Relaxed structures from a DFT study of interstitial K in BeO (P63mc)

They can include metastable forms and reference structures, such as a clean host or a free molecule. Learned potentials proposed many of the starting structures, and made any amorphous part.

A periodic cell (Be52KO52, charge +1), relaxed in DD-RSH-CAM with forces of up to 0.14 eV/Å left:
105
Lattice="6.7271 6.991 0 -2.6908 9.3213 0 4.0363 2.3303 8.741" pbc="T T T"
Be 1.385 3.857 0.013
Be 0.033 6.194 0.021
Be 2.707 6.211 0.016
Be 5.41 6.214 0.044
Be 1.348 8.545 0.02
Be 4.03 8.537 0.049
Be 2.726 10.865 0.03
Be 5.422 10.853 0.028
Be 1.388 13.206 0.021
Be 4.062 13.163 0.056
Be -0.035 1.567 0.208
Be -1.326 8.467 0.203
Be 0.095 10.906 0.234
O -1.343 10.076 0.252
O 1.374 3.862 1.666
O 4.079 3.901 1.684
O 0.05 6.183 1.659
O 2.714 6.208 1.659
O 5.413 6.222 1.669
O 1.353 8.529 1.672
O 4.028 8.525 1.678
O 2.737 10.858 1.691
O 5.415 10.869 1.659
O 4.045 13.166 1.694
O -1.317 8.387 1.788
O 6.623 8.602 1.801
O 0.132 10.926 1.807
Be -1.361 10.064 1.969
Be 2.728 3.141 2.206
Be 1.381 5.416 2.194
Be 4.068 5.464 2.173
Be 2.696 7.755 2.202
Be 1.407 10.066 2.21
Be 4.091 10.075 2.178
Be 2.715 12.407 2.21
Be 5.426 12.407 2.185
Be 4.041 14.723 2.236
Be 0.037 7.709 2.251
Be 5.362 7.763 2.262
Be 6.735 10.116 2.254
O 2.698 3.1 3.836
O 4.06 5.474 3.821
O 8.057 7.748 3.824
O 1.355 10.063 3.839
O 4.1 10.057 3.825
O 5.455 12.395 3.801
O 4.041 14.777 3.83
O 1.397 5.42 3.852
O 0.04 7.738 3.887
O 5.386 7.748 3.896
O 2.708 7.763 3.863
O 6.755 10.107 3.89
O 2.68 12.389 3.936
Be -0.059 10.822 4.113
Be 4.005 3.984 4.258
Be 2.778 10.752 4.26
Be 1.346 3.888 4.406
Be 2.714 6.22 4.384
Be 5.42 6.207 4.391
Be 1.366 8.5 4.409
Be 4.065 8.509 4.398
Be 6.745 8.535 4.373
Be 5.415 10.877 4.382
Be 6.786 13.185 4.397
Be 4.208 13.269 4.357
Be 5.414 15.544 4.367
Be 1.395 11.659 5.553
O 4.59 13.498 5.82
O 3.814 3.861 5.883
O 2.572 10.649 5.883
O 2.759 6.199 6.048
O 5.441 6.158 6.044
O 6.754 8.552 6.046
O 0.107 10.934 6.037
O 5.348 10.901 6.039
O 5.506 15.67 6.043
O 1.38 8.464 6.065
O 4.076 8.514 6.051
O 8.02 10.876 6.065
O 6.9 13.189 6.053
Be 5.557 12.494 6.528
Be 4.223 14.846 6.52
Be 4.06 5.441 6.564
Be 2.739 7.725 6.592
Be 5.424 7.738 6.577
Be 8.099 7.814 6.584
Be 4.055 10.041 6.562
Be 6.691 10.101 6.582
Be 8.146 12.426 6.601
Be 6.774 14.733 6.576
Be 1.374 9.902 6.661
Be 9.286 10.182 6.657
K 3.036 12.591 6.913
O 4.083 5.376 8.215
O 6.778 5.41 8.238
O 2.726 7.743 8.237
O 5.412 7.745 8.218
O 8.111 7.783 8.226
O 4.023 10.11 8.212
O 6.724 10.096 8.227
O 5.395 12.439 8.242
O 8.111 12.412 8.247
O 6.758 14.744 8.237
O 9.439 10.104 8.252
O 8.107 17.065 8.256

A periodic cell (Be52KO52, net moment 1 μB), relaxed in DD-RSH-CAM with forces of up to 0.30 eV/Å left:
105
Lattice="6.7271 6.991 0 -2.6908 9.3213 0 4.0363 2.3303 8.741" pbc="T T T"
Be 0.029 6.193 0.011
Be 2.703 6.203 0.032
Be 5.418 10.848 0.025
Be 2.729 10.871 0.015
Be 1.386 13.205 0.025
Be 5.402 6.211 0.057
Be 4.023 8.548 0.077
Be 4.071 13.158 0.072
Be -0.032 1.573 0.219
Be -1.319 8.472 0.211
O -1.339 10.083 0.233
Be 0.09 10.905 0.208
O 1.351 3.88 1.621
O 0.047 6.189 1.65
O 1.363 8.5 1.625
O 4.095 3.902 1.66
O 2.714 6.2 1.672
O 5.418 6.225 1.691
O 4.025 8.533 1.702
O 2.753 10.866 1.652
O 5.412 10.868 1.659
O 4.069 13.175 1.689
O -1.298 8.412 1.796
O 6.646 8.603 1.814
O 0.148 10.933 1.792
Be -1.332 10.081 1.989
Be 2.717 3.188 2.147
Be 1.446 10.032 2.145
Be 1.374 5.421 2.194
Be 4.077 5.448 2.195
Be 0.048 7.713 2.248
Be 2.702 7.743 2.211
Be 4.08 10.088 2.201
Be 2.74 12.42 2.217
Be 5.432 12.409 2.188
Be 4.059 14.738 2.243
Be 5.373 7.768 2.274
Be 6.735 10.123 2.254
O 2.631 3.218 3.708
O 1.433 9.945 3.706
O 1.382 5.44 3.848
O 4.077 5.441 3.837
O 8.144 7.805 3.841
O 4.079 10.076 3.84
O 5.468 12.403 3.797
O 4.074 14.816 3.831
O 0.052 7.739 3.882
O 2.733 7.728 3.864
O 5.408 7.756 3.9
O 6.741 10.118 3.887
Be 0.117 10.92 3.948
O 2.77 12.444 3.863
Be 3.999 3.885 4.281
Be 2.692 10.795 4.286
Be 4.195 13.276 4.327
Be 1.343 3.902 4.384
Be 2.731 6.191 4.381
Be 5.424 6.199 4.389
Be 1.392 8.49 4.386
Be 4.07 8.521 4.395
Be 6.793 8.547 4.38
Be 5.394 10.882 4.38
Be 6.783 13.194 4.393
Be 5.454 15.595 4.369
Be 1.221 11.562 5.615
O 4.585 13.496 5.804
O 3.76 3.849 5.915
O 2.536 10.61 5.913
O 5.432 6.148 6.045
O 2.747 6.193 6.046
O 4.07 8.504 6.048
O 5.332 10.899 6.04
O 1.371 8.46 6.069
O 6.752 8.547 6.054
O 8.006 10.867 6.071
O 6.889 13.186 6.051
O 5.502 15.669 6.05
O 9.48 8.581 6.368
Be 4.014 10.037 6.548
Be 5.543 12.491 6.514
Be 4.217 14.839 6.503
Be 4.037 5.407 6.553
Be 2.73 7.719 6.583
Be 5.42 7.736 6.566
Be 8.108 7.813 6.628
Be 6.684 10.095 6.577
Be 8.136 12.416 6.591
Be 6.77 14.734 6.57
Be 1.349 9.891 6.73
Be 9.259 10.172 6.734
K 2.997 12.57 6.864
O 4.075 5.376 8.214
O 6.773 5.405 8.228
O 2.726 7.735 8.235
O 5.406 7.75 8.21
O 4.019 10.104 8.208
O 6.729 10.089 8.228
O 5.392 12.436 8.228
O 8.106 12.412 8.242
O 6.76 14.748 8.23
O 8.081 7.766 8.277
O 9.424 10.134 8.329
O 8.128 17.045 8.323
Be 5.409 6.191 8.729
Be 5.384 10.861 8.736

A periodic cell (Be52KO52, charge -1), relaxed in DD-RSH-CAM with forces of up to 0.13 eV/Å left:
105
Lattice="6.7271 6.991 0 -2.6908 9.3213 0 4.0363 2.3303 8.741" pbc="T T T"
Be 4.026 8.59 0.005
Be 1.223 13.221 0.006
Be 0.082 4.591 1.321
O 3.447 13.527 1.383
O 0.314 6.224 1.615
O -1.37 8.457 1.649
O 5.511 10.589 1.619
O 2.695 10.931 1.643
O 3.827 3.891 1.67
O 2.741 6.24 1.667
O 5.289 6.346 1.654
O 6.754 8.458 1.674
O 1.345 8.58 1.656
O 4.002 8.57 1.668
O -0.034 10.862 1.66
O 1.268 3.887 1.997
Be 2.502 12.512 2.1
Be 3.871 14.845 2.11
Be 2.603 3.08 2.24
Be 4.017 5.458 2.179
Be 0.053 7.744 2.163
Be 2.687 7.795 2.176
Be 5.338 7.807 2.194
Be -1.341 10.021 2.176
Be 1.341 10.122 2.168
Be 4.051 10.086 2.166
Be 1.515 5.523 2.357
Be 6.721 9.886 2.359
K 5.043 12.63 2.408
O 4.012 5.434 3.837
O -0.027 7.731 3.84
O 8.062 7.731 3.827
O 2.67 7.783 3.831
O 5.36 7.779 3.846
O 1.336 10.107 3.823
O 4.037 10.13 3.842
O 2.688 12.45 3.818
O 4.001 14.727 3.822
O 2.67 3.075 3.881
O 1.348 5.469 3.946
O 6.685 10.062 3.947
Be 1.329 3.877 4.418
Be 4.014 3.858 4.356
Be 2.689 6.244 4.415
Be 5.359 6.21 4.351
Be 6.729 8.514 4.399
Be 1.314 8.553 4.356
Be 4.005 8.567 4.368
Be -0.019 10.856 4.375
Be 2.684 10.894 4.359
Be 5.348 15.504 4.359
O 5.376 12.412 4.508
Be 5.361 10.834 4.567
Be 3.974 13.22 4.567
Be 6.741 13.213 4.56
O 3.997 3.835 5.965
O 2.68 6.235 6.018
O 5.348 6.226 5.973
O 6.756 8.541 5.987
O 9.382 8.539 6.005
O 1.288 8.579 5.98
O 3.988 8.551 5.991
O 2.679 10.885 6.007
O 5.328 15.526 6.008
O 8.051 10.885 6.054
O 5.362 10.771 6.169
O 3.918 13.257 6.152
O 6.785 13.255 6.151
Be 4.001 5.384 6.446
Be 5.384 7.812 6.442
Be 2.615 7.802 6.543
Be 1.319 10.128 6.52
Be 5.36 12.426 6.496
Be 2.656 3.102 6.551
Be 8.055 7.754 6.552
Be 3.999 10.066 6.623
Be 6.728 10.078 6.613
Be 2.634 12.415 6.6
Be 8.084 12.449 6.631
Be 3.968 14.791 6.607
Be 6.676 14.783 6.574
O 3.998 5.263 7.993
O 5.489 7.875 7.99
O 2.497 7.858 8.136
O 8.019 17.166 8.128
O 6.606 5.485 8.232
O 8.056 7.778 8.204
O 4 10.082 8.226
O 6.734 10.118 8.243
O 9.378 10.098 8.2
O 2.658 12.389 8.232
O 5.34 12.441 8.217
O 8.058 12.44 8.23
O 6.58 14.77 8.161
Be 5.109 6.353 8.459
Be 7.875 15.627 8.638
Be 4.013 3.841 8.71
Be 2.897 6.276 8.685
Be 4.078 8.311 8.691
Be 6.73 8.572 8.71
Be 9.376 8.571 8.726
Be 2.672 10.826 8.725
Be 5.341 10.88 8.721
Be 3.984 13.225 8.729
Be 6.705 13.222 8.703

A periodic cell (Be52KO52, charge -2, net moment 1 μB), relaxed in DD-RSH-CAM with forces of up to 0.16 eV/Å left:
105
Lattice="6.7271 6.991 0 -2.6908 9.3213 0 4.0363 2.3303 8.741" pbc="T T T"
Be 4.004 8.576 0.008
Be 5.543 10.914 0.019
Be 1.256 13.212 0
Be 0.124 5.774 0.209
O 3.487 13.503 1.414
Be 0.175 4.294 1.529
O 0.365 6.706 1.458
O 1.24 3.251 1.598
O -1.4 8.512 1.645
O 5.49 10.46 1.644
O 2.739 10.959 1.647
O 3.826 3.866 1.659
O 2.703 6.248 1.668
O 5.223 6.274 1.657
O 6.653 8.271 1.669
O 3.983 8.54 1.669
O 1.435 8.715 1.669
O 0.032 10.77 1.657
Be 0.062 7.974 2.136
Be 2.539 12.516 2.125
Be 3.86 14.839 2.12
Be 2.613 2.98 2.189
Be 3.94 5.426 2.187
Be 5.268 7.723 2.203
Be 2.667 7.813 2.178
Be -1.358 10.012 2.164
Be 4.052 10.064 2.191
Be 1.403 10.168 2.188
K 5.259 12.682 2.242
Be 1.283 5.783 2.258
Be 6.683 9.656 2.33
O 2.64 3.1 3.842
O 3.991 5.438 3.847
O -0.026 7.8 3.849
O 8.047 7.753 3.831
O 1.338 10.14 3.85
O 2.671 12.464 3.821
O 3.995 14.746 3.819
O 1.326 5.523 3.923
O 2.663 7.8 3.85
O 5.336 7.766 3.863
O 6.695 10.032 3.909
O 4.026 10.122 3.854
Be 1.303 3.914 4.361
Be 3.991 3.879 4.354
Be 5.342 6.204 4.368
Be 2.668 6.256 4.412
Be 6.709 8.507 4.424
Be 1.318 8.578 4.378
Be 3.998 8.568 4.401
Be -0.034 10.88 4.37
Be 2.681 10.913 4.367
O 5.365 12.431 4.38
Be 5.346 15.526 4.359
Be 5.368 10.863 4.506
Be 3.99 13.216 4.507
Be 6.718 13.235 4.523
O 3.985 3.864 5.98
O 2.679 6.247 6.037
O 5.346 6.218 5.989
O 6.729 8.54 6.016
O 1.307 8.589 6.013
O 3.996 8.566 6.026
O 9.371 8.555 6.004
O 2.661 10.913 5.993
O 8.043 10.899 6.027
O 5.334 15.542 6.006
O 5.381 10.815 6.11
O 3.937 13.249 6.113
O 6.765 13.265 6.122
Be 2.641 3.117 6.544
Be 4.001 5.415 6.502
Be 5.361 7.792 6.519
Be 1.32 10.145 6.528
Be 5.365 12.44 6.528
Be 2.651 7.814 6.599
Be 8.043 7.764 6.563
Be 4.01 10.126 6.618
Be 6.713 10.094 6.599
Be 2.637 12.439 6.591
Be 8.074 12.459 6.614
Be 3.982 14.782 6.591
Be 6.688 14.793 6.569
O 3.997 5.311 8.069
O 5.474 7.79 8.067
O 3.999 10.3 8.142
O 8.023 17.173 8.138
O 6.681 5.446 8.196
O 2.562 7.825 8.205
O 8.049 7.774 8.204
O 6.715 10.115 8.227
O 9.358 10.096 8.189
O 2.637 12.449 8.221
O 8.057 12.436 8.225
O 5.381 12.478 8.197
O 6.63 14.784 8.159
Be 3.987 3.834 8.729
Be 5.232 6.201 8.687
Be 6.695 8.566 8.734
Be 9.359 8.561 8.733
Be 2.682 10.878 8.71
Be 5.333 10.912 8.727
Be 4.013 13.208 8.731
Be 6.726 13.238 8.71
Be 7.919 15.629 8.663

A periodic cell (Be52KO52, charge -3), relaxed in DD-RSH-CAM with forces of up to 0.17 eV/Å left:
105
Lattice="6.7271 6.991 0 -2.6908 9.3213 0 4.0363 2.3303 8.741" pbc="T T T"
Be -0.046 1.494 0.001
Be 2.654 6.243 0.01
Be 5.321 6.229 0.006
Be 1.302 8.577 0.001
Be 4.003 8.579 0
Be 5.593 10.9 0.062
Be 0.164 5.719 0.244
O 1.23 3.028 1.402
O 3.524 13.483 1.443
O 0.357 6.646 1.504
O 3.828 3.858 1.628
Be 0.391 4.255 1.604
O 5.491 10.398 1.61
O 0.065 10.719 1.65
O 5.217 6.233 1.671
O 2.713 6.265 1.687
O 6.625 8.191 1.682
O -1.39 8.492 1.65
O 3.978 8.52 1.682
O 1.43 8.687 1.688
O 2.741 10.951 1.663
Be 2.602 2.948 2.11
Be 2.539 12.514 2.127
Be 3.875 14.821 2.137
Be 3.925 5.417 2.191
Be 5.247 7.684 2.217
Be 2.668 7.805 2.193
Be 0.06 7.936 2.15
Be -1.357 9.994 2.165
Be 4.058 10.039 2.185
Be 1.413 10.145 2.201
K 5.288 12.552 2.228
Be 1.312 5.759 2.339
Be 6.635 9.597 2.268
Be 1.178 4.109 3.64
O 2.6 3.131 3.745
O 8.041 7.768 3.828
O 2.657 12.475 3.818
O 3.995 14.755 3.83
O 3.976 5.45 3.855
O -0.035 7.84 3.869
O 2.672 7.839 3.872
O 5.323 7.763 3.876
O 6.654 10.016 3.861
O 4.025 10.144 3.857
O 1.33 10.161 3.859
O 1.33 5.678 4.011
Be 3.937 3.891 4.336
Be 5.334 6.209 4.374
Be 6.71 8.532 4.421
Be 1.316 8.603 4.394
Be 4.001 8.591 4.41
Be -0.065 10.933 4.354
Be 2.674 10.928 4.371
O 5.371 12.455 4.39
Be 5.345 15.55 4.367
Be 2.674 6.304 4.463
Be 5.382 10.874 4.513
Be 3.986 13.225 4.505
Be 6.71 13.286 4.566
O 3.967 3.866 5.962
O 5.344 6.225 5.989
O 1.311 8.602 6.033
O 4.001 8.584 6.037
O 6.729 8.555 6.011
O 9.366 8.576 5.996
O 2.658 10.921 6
O 5.337 15.559 6.01
O 2.689 6.278 6.069
O 5.38 10.829 6.114
O 3.928 13.252 6.109
O 8.032 10.921 6.192
O 6.748 13.287 6.157
Be 3.986 5.415 6.492
Be 5.37 7.809 6.523
Be 1.312 10.161 6.533
Be 5.368 12.447 6.539
Be 2.664 7.82 6.632
Be 8.041 7.789 6.558
Be 4.02 10.136 6.631
Be 6.744 10.131 6.612
Be 9.326 10.142 6.554
Be 2.62 12.448 6.583
Be 8.068 12.436 6.641
Be 3.984 14.788 6.579
Be 6.692 14.808 6.589
O 3.979 5.292 8.041
O 5.485 7.804 8.062
O 6.708 5.439 8.165
O 2.591 7.824 8.24
O 8.05 7.782 8.201
O 9.368 10.082 8.223
O 4.004 10.304 8.158
O 2.638 12.444 8.218
O 5.385 12.476 8.204
O 6.643 14.797 8.176
O 8.024 17.168 8.15
O 6.7 10.113 8.26
O 8.049 12.455 8.262
Be 5.212 6.136 8.674
Be 2.686 10.874 8.716
Be 4.017 13.2 8.728
Be 6.733 13.239 8.724
Be 5.296 15.549 8.725
Be 7.942 15.625 8.685

A periodic cell (Be52KO52, charge -4, net moment 1 μB), relaxed in DD-RSH-CAM:
105
Lattice="6.7271 6.991 0 -2.6908 9.3213 0 4.0363 2.3303 8.741" pbc="T T T"
Be 1.308 3.886 0.017
Be 2.661 6.247 0.045
Be 5.325 6.194 0.043
Be 1.289 13.21 0.036
Be 3.942 8.526 0.093
Be -1.421 8.566 0.075
Be 1.316 8.562 0.065
Be -0.058 10.88 0.052
Be 2.627 10.893 0.073
Be 3.96 13.211 0.057
O 6.775 8.495 1.463
O 5.349 11.014 1.479
O 1.336 3.899 1.595
O 5.326 6.036 1.583
O 2.5 10.98 1.614
O 3.956 3.885 1.657
O -0.037 6.23 1.656
O 2.649 6.167 1.657
O -1.417 8.533 1.694
O 3.993 8.545 1.736
O 1.25 8.589 1.683
O -0.069 10.87 1.682
O 3.985 13.201 1.674
Be 6.727 10.007 2.067
Be 2.644 3.094 2.233
Be 1.294 5.408 2.167
Be 4.008 5.442 2.167
Be 2.592 7.738 2.156
Be -0.057 7.759 2.208
Be -1.381 10.094 2.241
Be 1.33 10.129 2.194
Be 2.625 12.425 2.201
Be 5.337 12.438 2.188
Be 3.947 14.761 2.206
Be 5.497 8.27 2.388
Be 4.57 10.063 2.483
O 7.522 9.557 3.503
O 5.86 7.419 3.636
O 2.257 7.528 3.675
O 1.283 5.305 3.818
Be 6.107 9.879 3.789
O 3.885 10.614 3.776
O 2.87 3.114 3.877
O 3.995 5.495 3.854
O -0.08 7.674 3.867
O 1.351 10.077 3.861
O 2.612 12.565 3.878
O 5.309 12.585 3.874
O 4.032 14.655 3.88
O 5.592 16.838 3.913
Be 1.377 3.772 4.307
Be 5.437 6.142 4.32
Be 2.555 6.16 4.322
Be 1.233 8.478 4.331
Be 4.03 3.963 4.407
Be 6.937 8.261 4.37
K 4.059 8.472 4.428
Be 0.033 10.838 4.38
Be 2.582 11.001 4.361
Be 6.688 13.133 4.373
Be 3.976 13.216 4.396
Be 5.376 15.393 4.409
Be 5.126 11.155 4.553
Be 6.452 10.102 5.792
O 2.621 6.229 6.024
O 5.327 6.236 6.034
O 1.3 8.537 6.028
O 9.377 8.532 6.046
O 8.013 10.837 5.966
O 3.978 3.913 6.063
O 6.719 8.435 6.055
O 2.596 10.895 6.065
O 3.959 13.235 6.069
O 6.675 13.184 6.056
O 5.344 15.482 6.072
O 5.157 10.998 6.215
Be 3.976 5.468 6.549
Be 8.037 7.747 6.6
O 3.991 8.583 6.581
Be 1.294 10.098 6.575
Be 9.313 10.086 6.566
Be 2.628 12.438 6.578
Be 7.99 12.367 6.563
Be 6.69 14.738 6.585
Be 3.974 14.767 6.584
Be 2.623 7.783 6.666
Be 5.368 7.785 6.695
Be 5.302 12.477 6.664
Be 3.936 10.15 6.752
O 6.673 5.43 8.22
O 3.981 5.459 8.167
O 8.03 7.75 8.212
O 9.344 10.086 8.195
O 2.651 12.426 8.193
O 7.995 12.406 8.2
O 6.672 14.777 8.215
O 8.032 17.087 8.213
O 5.387 7.744 8.297
O 2.557 7.771 8.252
O 5.318 12.475 8.263
O 6.657 10.103 8.419
O 3.954 10.172 8.358
Be 3.976 3.864 8.666
Be 3.979 8.557 8.702
Be 9.316 13.221 8.704

A periodic cell (Be52KO52, charge -5), relaxed in DD-RSH-CAM with forces of up to 0.13 eV/Å left:
105
Lattice="6.7271 6.991 0 -2.6908 9.3213 0 4.0363 2.3303 8.741" pbc="T T T"
Be -0.074 6.275 0.033
Be -0.067 10.862 0.044
Be 3.974 13.262 0.049
Be -0.087 1.529 0.095
Be -1.429 8.545 0.055
Be 3.995 8.538 0.082
Be 1.274 8.585 0.055
Be 2.653 10.879 0.051
O 5.206 5.826 1.139
O 1.219 12.96 1.395
O 2.485 6.182 1.478
O 1.285 3.862 1.607
O -0.136 6.275 1.621
O 4.053 8.623 1.624
O 1.082 8.668 1.583
O -1.512 8.534 1.684
O -0.125 10.872 1.677
O 2.631 10.871 1.664
O 3.958 13.184 1.653
Be 3.883 5.205 1.766
O 6.642 8.492 1.76
O 5.324 10.911 1.774
Be 2.591 3.094 2.122
Be 1.19 5.421 2.082
Be 2.63 12.468 2.144
Be -0.1 7.822 2.155
Be -1.466 10.061 2.235
Be 1.263 10.104 2.167
Be 4.009 10.112 2.194
Be 6.627 10.09 2.155
Be 5.276 12.437 2.19
Be 3.592 14.879 2.171
Be 3.277 7.451 2.393
Be 5.333 7.615 2.615
Be 4.515 5.973 3.191
O 0.876 5.253 3.596
O 2.703 8.34 3.65
O 2.644 3.216 3.78
Be 4.12 4.183 3.778
O 0.069 7.806 3.826
O 1.256 10.262 3.841
O 2.666 12.454 3.797
O 8.069 7.808 3.912
O 6.7 10.102 3.867
O 4.028 10.267 3.891
O 5.257 12.465 3.88
O 5.411 8.074 4.151
Be 1.256 3.918 4.274
Be 1.368 8.718 4.25
Be 6.587 13.198 4.291
O 4.317 14.697 4.264
Be 5.754 6.27 4.43
Be 4.013 8.747 4.403
Be 5.368 10.937 4.354
Be -0.028 11.015 4.365
Be 2.654 10.979 4.356
K 2.438 6.369 4.49
Be 6.75 8.668 4.472
Be 3.985 13.222 4.457
Be 5.518 15.556 4.462
O 4.436 5.387 4.665
O 1.389 8.558 5.98
O 9.405 8.606 6.017
O 2.679 10.907 6.017
O 5.377 10.92 6.048
O 8.073 10.963 6.003
O 6.741 13.225 6.009
O 3.988 8.611 6.091
O 6.762 8.67 6.085
O 4 13.162 6.124
O 5.514 15.587 6.097
Be 4.197 5.402 6.204
O 5.584 6.376 6.243
O 4.038 3.839 6.321
Be 8.05 7.807 6.517
Be 1.355 10.125 6.497
Be 6.796 14.779 6.547
Be 2.7 3.182 6.593
O 2.752 6.233 6.64
Be 5.383 7.852 6.598
Be 4.006 10.152 6.579
Be 6.73 10.183 6.587
Be 5.357 12.453 6.589
Be 4.086 14.77 6.564
Be 2.702 7.857 6.692
Be 2.638 12.434 6.66
Be 8.047 12.428 6.675
O 7.906 7.728 8.059
O 8.068 17.091 8.08
O 6.681 5.374 8.177
O 5.259 7.809 8.21
O 3.98 10.142 8.203
O 6.664 10.146 8.206
O 9.318 10.094 8.204
O 5.349 12.465 8.218
O 6.74 14.748 8.167
Be 2.716 6.197 8.312
O 2.631 7.882 8.283
O 2.655 12.389 8.307
O 7.969 12.407 8.264
O 4.032 5.375 8.447
Be 9.317 8.5 8.488
Be 5.323 15.467 8.598
Be 5.317 6.182 8.728
Be 6.6 8.578 8.68

A periodic cell (Be52KO52, charge -5), relaxed in HSE06 with forces of up to 0.24 eV/Å left:
105
Lattice="6.7271 6.991 0 -2.6908 9.3213 0 4.0363 2.3303 8.741" pbc="T T T"
Be -0.074 6.277 0.033
Be -0.066 10.859 0.048
Be -0.085 1.521 0.091
Be -1.43 8.54 0.063
Be 3.996 8.535 0.082
Be 1.279 8.583 0.056
Be 2.652 10.882 0.055
Be 3.97 13.271 0.06
O 5.208 5.834 1.149
O 1.218 12.954 1.4
O 2.483 6.186 1.483
O 1.285 3.862 1.603
O -0.136 6.276 1.622
O 4.061 8.611 1.627
O 1.094 8.661 1.588
O -1.512 8.531 1.694
O -0.126 10.864 1.681
O 2.63 10.871 1.668
O 5.324 10.912 1.744
O 3.954 13.193 1.665
Be 3.877 5.206 1.775
O 6.637 8.485 1.754
Be 2.589 3.093 2.129
Be 1.189 5.422 2.084
Be 6.628 10.085 2.146
Be -0.097 7.818 2.164
Be -1.468 10.058 2.238
Be 1.269 10.101 2.177
Be 4.009 10.107 2.193
Be 5.276 12.44 2.19
Be 2.625 12.472 2.154
Be 3.591 14.889 2.219
Be 3.271 7.435 2.396
Be 5.324 7.604 2.597
Be 4.5 5.98 3.193
O 0.874 5.252 3.599
O 2.701 8.341 3.642
O 2.648 3.221 3.784
Be 4.111 4.191 3.772
O 0.073 7.803 3.83
O 1.258 10.265 3.846
O 2.66 12.458 3.802
O 8.074 7.81 3.913
O 6.701 10.099 3.855
O 4.035 10.264 3.883
O 5.255 12.463 3.874
O 5.415 8.056 4.153
O 4.312 14.703 4.212
Be 1.261 3.919 4.281
Be 1.366 8.715 4.257
Be 6.586 13.203 4.295
Be 5.745 6.305 4.417
Be 4.014 8.738 4.401
Be 5.375 10.935 4.355
Be -0.026 11.021 4.369
Be 2.657 10.977 4.355
Be 3.976 13.227 4.448
K 2.431 6.373 4.486
Be 6.758 8.664 4.467
Be 5.517 15.559 4.451
O 4.429 5.395 4.671
O 1.387 8.556 5.975
O 9.402 8.602 6.018
O 2.682 10.906 6.011
O 5.379 10.919 6.044
O 8.075 10.965 5.998
O 6.742 13.223 6.006
O 3.987 8.611 6.087
O 6.764 8.674 6.084
O 4.003 13.169 6.113
O 5.505 15.578 6.088
Be 4.192 5.408 6.221
O 5.588 6.38 6.242
O 4.038 3.834 6.313
Be 8.048 7.802 6.512
Be 1.354 10.125 6.493
Be 6.794 14.775 6.545
Be 2.697 3.179 6.587
Be 5.384 7.859 6.592
Be 4.008 10.154 6.577
Be 6.735 10.188 6.585
Be 5.361 12.456 6.586
Be 4.086 14.768 6.563
O 2.755 6.236 6.653
Be 2.7 7.856 6.695
Be 2.643 12.432 6.655
Be 8.053 12.433 6.675
O 7.905 7.725 8.061
O 8.07 17.091 8.079
O 6.682 5.371 8.177
O 5.259 7.809 8.21
O 3.982 10.144 8.203
O 6.666 10.147 8.206
O 9.318 10.095 8.201
O 5.35 12.466 8.217
O 6.742 14.749 8.167
O 2.626 7.883 8.291
O 2.657 12.386 8.306
O 7.967 12.405 8.269
O 4.041 5.368 8.432
Be 2.714 6.199 8.353
Be 9.319 8.499 8.485
Be 5.326 15.47 8.599
Be 5.323 6.184 8.719
Be 6.604 8.578 8.679

A periodic cell (Be52KO52, net moment 1 μB), relaxed in r2SCAN:
105
Lattice="6.7271 6.991 0 -2.6908 9.3213 0 4.0363 2.3303 8.741" pbc="T T T"
Be 0.004 1.541 0.01
Be 2.721 6.258 0.009
Be 5.368 6.264 0.01
Be -1.355 8.538 0.008
Be 1.344 8.588 0.001
Be 4.046 8.59 0.033
Be -0.004 10.898 0.001
Be 1.29 13.246 0.031
Be 0.005 4.681 1.313
O 3.483 13.55 1.412
O 0.298 6.249 1.584
O 5.514 10.653 1.59
O 3.854 3.923 1.688
O 2.76 6.275 1.683
O 5.311 6.375 1.674
O -1.349 8.485 1.668
O 6.767 8.486 1.688
O 1.363 8.604 1.675
O 4.024 8.607 1.688
O -0.012 10.884 1.675
O 2.718 10.96 1.663
O 1.286 3.914 1.784
Be 2.528 12.538 2.135
Be 3.897 14.876 2.142
Be 2.63 3.1 2.229
Be 4.046 5.486 2.203
Be 0.06 7.787 2.185
Be 2.708 7.829 2.202
Be 5.353 7.835 2.223
Be -1.32 10.048 2.2
Be 1.363 10.15 2.192
Be 4.05 10.125 2.19
Be 1.533 5.557 2.329
Be 6.734 9.915 2.329
K 5.052 12.674 2.494
O -0.001 7.75 3.849
O 8.081 7.761 3.847
O 1.357 10.134 3.844
O 2.702 12.48 3.841
O 4.022 14.755 3.843
O 2.672 3.116 3.869
O 1.36 5.476 3.915
O 4.034 5.466 3.859
O 2.694 7.806 3.856
O 5.382 7.807 3.872
O 6.722 10.103 3.916
O 4.067 10.162 3.855
Be 1.349 3.903 4.432
Be 4.026 3.899 4.381
Be 5.381 6.24 4.383
Be 2.714 6.263 4.428
Be 6.747 8.539 4.419
Be 1.343 8.58 4.381
Be 4.032 8.59 4.396
Be -0.001 10.887 4.389
Be 2.704 10.925 4.378
Be 5.372 15.531 4.379
Be 5.39 10.852 4.575
O 5.395 12.44 4.571
Be 6.772 13.244 4.566
Be 3.973 13.26 4.595
O 4.013 3.884 6.01
O 2.708 6.25 6.05
O 5.377 6.253 6.015
O 1.331 8.602 6.015
O 4.016 8.569 6.035
O 6.763 8.559 6.028
O 9.406 8.573 6.022
O 2.706 10.918 6.025
O 5.366 15.55 6.024
O 8.066 10.907 6.063
O 5.389 10.779 6.181
O 3.93 13.288 6.178
O 6.831 13.286 6.162
Be 5.388 12.45 6.448
Be 4.043 5.433 6.514
Be 5.399 7.812 6.51
Be 1.345 10.157 6.537
Be 2.679 3.13 6.574
Be 2.656 7.815 6.568
Be 8.083 7.779 6.572
Be 4.018 10.104 6.615
Be 6.749 10.093 6.635
Be 2.651 12.447 6.624
Be 8.103 12.459 6.623
Be 4.014 14.816 6.615
Be 6.717 14.81 6.59
O 4.048 5.361 8.112
O 5.469 7.84 8.108
O 8.054 17.185 8.149
O 6.678 5.491 8.248
O 8.082 7.799 8.225
O 2.581 7.852 8.207
O 4.023 10.111 8.238
O 9.408 10.134 8.223
O 5.376 12.456 8.227
O 8.083 12.457 8.242
O 6.633 14.788 8.181
O 6.753 10.132 8.266
O 2.683 12.422 8.258
Be 5.302 6.282 8.599
Be 4.081 8.536 8.666
Be 6.713 13.249 8.722
Be 9.469 13.21 8.666
Be 7.919 15.647 8.676
